Calculated properties

crystal & space group & case & method & remark & V/N [Å^3/atom] & experimental value \\
\hline
AgInSnTeSe3 & P1 & - & r2SCAN meta-GGA & - & 30.4 & - \\
Mg3RhGa2 & Immm & uniaxial [100] strain of -1% & MACE-MPA-0 (machine-learned potential) & doubtful: it relaxed to a cell whose proportions differ from the given one's by over 8% & 18.3 & - \\
Zr2Ir3Cd2 & R-3m & uniaxial [1-100] strain of +2.4% & HSEsol & - & 18.4 & - \\
TiTaWCu & F-43m & - & HSE06 hybrid DFT & - & 15.6 & - \\
MgY2Ag & P4/mmm & - & DFT (PBEsol) & - & 24.5 & - \\
ordered Cd0.75Hg0.25S0.75Te0.25 & Pmm2 & - & Stillinger-Weber (force field) & - & 26.9 & - \\
Y2CoNiSe6 & R-3 & - & HSE06 hybrid DFT & - & 19.8 & - \\
Lu3GeS2 & P-3m1 & - & DFT (PBEsol) & - & 20.2 & - \\
VNi6Sn & P4/mmm & - & HSE06 hybrid DFT & - & 11.6 & - \\
ordered Si0.25Ge0.75C & Pm & - & HSE06 hybrid DFT & - & 15.2 & - \\
SrBiAsO6 & P312 & - & BLYP & - & 15.4 & - \\
V2SSe2Te & P3m1 & - & DFT-LDA & doubtful & 18.9 & - \\
AgAlSiSe4 & I-4 & - & r2SCAN+D3(BJ)+SOC & - & 24.1 & - \\
V2Rh3 & Immm & P = 12 GPa & r2SCAN-L & - & 13.2 & - \\
ordered Na0.5Li0.5TaS2 & P-3m1 & - & PET-MAD-S 1.6 (machine-learned potential) & - & 16.7 & - \\
PbTiS2Se2 & P3m1 & - & r2SCAN+rVV10 & - & 23.5 & - \\
BaMgSeS & Pmm2 & - & vdW-DF3-opt1 & - & 26.6 & - \\
Rb2LaBiS4 & P2/m & - & SevenNet-l3i5 (machine-learned potential) & - & 30.2 & - \\
B2AlP2As & I-4m2 & - & optB88-vdW & - & 15.4 & - \\
ordered NaInSi0.5Ge1.5O6 & P1 & - & r2SCAN meta-GGA & - & 12.3 & - \\
Al3PAsSb & C222 & uniaxial [010] strain of -3% & DFT (PBEsol) & - & 23.8 & - \\
Ag8Al & I4/mmm & -3% biaxial strain in the (110) plane & GFN1-xTB (tight binding) & - & 18.3 & - \\
LiAlSe2 & P-3m1 & - & SCAN+rVV10 & - & 18.4 & - \\
SnWS2Se2 & Cm & - & rVV10 & - & 23.8 & - \\
InAl3Sb2P2 & P3m1 & +1.5% uniaxial strain along [1-100] & DFT (PBEsol) & - & 26.0 & - \\
WAlO4 & Cmmm & uniaxial [001] strain of -3% & DFT (PBEsol) & - & 9.8 & unstrained WAlO4 (C2/m): volume = 9.78 Å³/atom (diffraction) \\
Pb2SeTe & P4/nmm & +0.8% biaxial strain in the (001) plane & HISS & - & 32.2 & - \\
TiNb3C4 & Pm-3m & - & SevenNet-0 (machine-learned potential) & - & 11.2 & - \\
Cd5HgS4Te2 & P3m1 & - & HSE06 hybrid DFT & - & 28.7 & - \\
B3N2P & I-4m2 & uniaxial [110] strain of -0.8% & GAM & - & 7.7 & - \\
IrGe2 & Fm-3m & - & PET-OMat-S (machine-learned potential) & - & 17.9 & - \\
ordered CdS0.5Se0.5 & I4_1/amd & ε_biax = -1.5% in the (001) plane & DFT (PBEsol) & - & 20.6 & - \\